{"compound": "BeIBr", "space_group": "Ima2", "system": "-1.2% biaxial strain in the (001) plane", "method": "r²SCAN+D3(BJ)", "average volume per atom [Å^3/atom]": 30.6}
{"compound": "chalcopyrite-type ZGP", "system": "+1% uniaxial deformation along [001]", "measured": "unstrained ZnGeP2 (I-42d): hole mass 0.5 m_e (260 to 430 K, transport)", "method": "optB88-vdW", "mh* (harmonic average over directions) [mₑ]": 0.162}
{"compound": "SnHfGe4Si2O16", "space_group": "#8", "system": "(100) plane strained biaxially by -1%", "method": "r²SCAN", "average volume per atom [Å^3/atom]": 9.5}
{"compound": "rock-salt NbC", "space_group": "Fm-3m", "measured": "formation enthalpy -140.7 kJ/mol (298 K)", "method": "LDA", "remark": "doubtful: the pseudopotential, basis or grid may have caused an error", "E_form [eV atom⁻¹]": -0.54}
{"compound": "WTaSTe3", "space_group": "P3m1", "system": "at 6 GPa", "method": "rev-vdW-DF2", "average volume per atom [Å^3/atom]": 21.6}
{"compound": "GaInN2", "space_group": "#115", "system": "+1% uniaxial deformation along [110]", "measured": "In0.5Ga0.5N (alloy, wurtzite, P63mc): band gap 1.75 eV (film, 295 K, optical absorption)", "method": "PBE", "remark": "doubtful: the gap is so narrow that the bands may be crossed or inverted", "theoretical minimum direct band gap [eV]": 0.100}
{"compound": "NiCo5Ta2Ti2", "space_group": "#99", "system": "+2% uniaxial deformation along [001]", "method": "PBEsol", "average volume per atom [Å^3/atom]": 12.7}
{"compound": "Al2TlKF8", "space_group": "#65", "method": "vdW-DF-cx", "E_form [eV atom⁻¹]": -3.40}
{"compound": "SnGeBi4S8", "space_group": "#12", "method": "rVV10", "lowest ω_opt(Γ) (< 0 if imaginary) [cm⁻¹]": -58.27}
{"compound": "Cd4SSe2Te", "space_group": "Pmm2", "method": "PBEsol", "theoretical minimum direct band gap [eV]": 0.409}
{"compound": "Sc2O2Te", "space_group": "#139", "system": "-1% uniaxial deformation along [001]", "method": "PBE", "strain energy Es [meV per atom]": 0.727, "uniaxial stress σ (positive in tension) [GPa]": -1.330}
{"compound": "W3NbS8", "space_group": "#25", "method": "r²SCAN+rVV10", "theoretical density [g/cc]": 6.776, "average nearest-neighbour interatomic distance [angstrom]": 2.415, "cell length a [angstrom]": 3.216, "lattice constant b [angstrom]": 12.31, "cell length c [angstrom]": 5.576, "average of the 3 shortest interatomic distances from the S site [angstrom]": 2.423}
{"compound": "Ga2Cd2Co", "space_group": "#141", "method": "PBE", "average volume per atom [Å^3/atom]": 18.7}
{"compound": "NiPtCoFe", "space_group": "#47", "system": "-2% uniaxial deformation along [010]", "method": "LDA", "average volume per atom [Å^3/atom]": 11.5}
{"compound": "ZrLaNO2", "space_group": "#51", "method": "r²SCAN", "theoretical density [g/cc]": 6.352, "average nearest-neighbour interatomic distance [angstrom]": 2.158, "cell length a [angstrom]": 5.993, "lattice constant b [angstrom]": 3.990, "cell length c [angstrom]": 6.039, "average of the 6 shortest interatomic distances from the Zr site [angstrom]": 2.105}
{"compound": "WMnSb2", "space_group": "#164", "system": "at a pressure of 6 GPa", "method": "PBEsol", "largest atomic spin magnetic moment [μ_B]": 2.233}